Simulation summary

The (0001) surface of YLuO3 (R-3) (9.9 Å film) was studied in HSEsol, where its ionization potential equals 4.49 eV.

A Sb atom occupying a Ti lattice site (Sb_Ti) in Ti2GaN MAX phase (1 in 16) was studied in HSE06, where its substitution energy equals 5.24 eV.

Within HSE06, the (101) surface of CaNi4Sn2 (I4/mcm) (8.1 Å film) (remark: doubtful: it includes the strain energy of another functional's geometry) is found to have a surface energy of 1.36 J/m2.

The (010) surface of HfTiSi (Pnma) (7.3 Å film) was studied in r2SCAN, where its density of states within about 0.2 eV of the Fermi level equals 0.979 states/eV per atom.

Within HSE06, a neutral Al-site vacancy (V_Al) (next to 3 As and 1 Sb) in Al6PAs4Sb (Pm) (24-atom cell) is found to have a computed gap between filled and empty levels of 0.000 eV.

Within r²SCAN+rVV10, the (010) surface of CrPdAs (Pnma) (5.7 Å film) is found to have a magnetic moment of 1.17 μB/atom.

ordered Al2Te0.5S2.5 (Imm2) was studied in HSE06, where its computed band gap equals 3.52 eV.

A sheet of RhTeBr (P21/m) (2 layers) was studied in HSE06+D3, where its ionization potential equals 6.37 eV.

Within r2SCAN, Mn3Fe6CoPt2 (Pmm2) is found to have a density of states within about 0.4 eV of the Fermi level of 0.762 states/eV per atom, a spin polarisation near the Fermi level of -50.02 % and a largest spin moment on one atom of 3.432 μB.

Within LDA, Sc6AlN7 (Immm) (remark: doubtful: it includes the strain energy of another functional's geometry) is found to have a formation energy of -2.42 eV/atom.

A P atom occupying a Sn lattice site (P_Sn) (next to 2 Ge and 2 Sn) in ordered Sn0.5Ge0.25Si0.25 (I212121) (1 in 16) was studied in PBEsol (remark: doubtful), where its substitution energy equals 0.41 eV.

Within HSE06, the (100) surface of Zr2Al3 (Fdd2) (11.9 Å film) is found to have a work function of 3.81 eV.

Within LDA, the (010) surface of Y2Rh2Zn (Immm) (5.8 Å film) (remark: doubtful) is found to have a density of states within about 0.2 eV of the Fermi level of 0.481 states/eV per atom.

Within HSE06+D3(BJ), TaSn2S4Se2 (C2/m) is found to have a density of states within about 0.2 eV of the Fermi level of 0.153 states/eV per atom.

Within r2SCAN, Sn substituting for Sb in Zr4Bi2Sb (I-42d) (1 in 4) is found to have a substitution energy of 0.48 eV.

Within bond-order (force field), ZnTe (P63mc) is found to have a volume of 27.4 Å³/atom. In experiments on ZnTe (F-43m), the volume is 28.08 Å³/atom (diffraction).

Within optPBE-vdW, a Te atom occupying a Ge lattice site (Te_Ge) in cubic inverse perovskite Ca3GeO (1 in 8) (remark: doubtful: the k-mesh, or the interpolation on it, may be too coarse) is found to have a substitution energy of -0.37 eV.

Within r²SCAN+rVV10, BaSrLa2Co4O10 (I4/mmm) (remark: doubtful: the run may have ended in a false, metastable or unconverged electronic or spin state) is found to have a magnetic moment of 0.70 μB/atom.

A neutral Zr-on-Ti antisite in ScZrTiAl (P4/nmm) (32-atom cell, from the pure elements) was studied in PBEsol, where its formation energy equals -0.02 eV.

Within HSEsol, KCrOsO6 (P312) (remark: not the ground state) is found to have a largest spin moment on one atom of 2.351 μB.

Within r2SCAN, the (001) surface of SrMgGe3 (Cmcm) (6.1 Å film) is found to have a computed band gap of 0.00 eV.

The (11-20) surface of Ni6In2SnSb (P-6m2) (4.1 Å film) was studied in PBEsol, where its density of states within about 0.2 eV of the Fermi level equals 0.853 states/eV per atom.

The (001) surface of Gd2S3 (Pnma) (22.6 Å film) was studied in PBEsol, where its surface energy equals 1.20 J/m2.

Within LDA, the (001) surface of Ti2Ga (Cmcm) (4.5 Å film) is found to have a density of states within about 0.2 eV of the Fermi level of 1.722 states/eV per atom.